Crystal  Space group  System  Functional  Remark  Theoretical bandgap [eV]  experiment
B3AlAsSb3  R3m  using the B3AlPSb3 cell parameters  HSE06  -  0.0  -
PtAg3  Pm-3m  under uniaxial strain of +2% in the [001] direction, other dimensions fixed  HSE06  -  0.0  -
ordered Cu2ZnSiSe0.5S3.5  Pm  -  HSE06  -  2.4  -
Cs2SnBrCl3I2  Fmm2  +2% isotropic strain within the (100) plane  AM05  -  1.1  -
In6NP4As  P3m1  under 1 GPa  r²SCAN50  -  2.0  -
ZnGa2SnN4  Pmm2  -  LDA  doubtful: the gap is so narrow that the bands may be crossed or inverted  0.0  -
KGaF3  P-1  -  SCAN  -  5.3  -
TiW2Nb3C3  R3  -  HSE12  -  0.0  -
Ti2MoAlN2  Imm2  -  HISS  -  0.0  -
copper indium sulfide  P-4m2  using the CuInSe2 cell parameters  HSE12s  -  1.0  unstrained CuInS2 (I-42d): band gap 1.5 eV (optical absorption and thermoreflectance)
PdPtGe2S4Se2  Cm  -  DD-RSH-CAM  -  2.3  -
AuCuSc2Te4  I-42m  using the AuCuIn2Te4 cell parameters  HSE06  -  1.6  -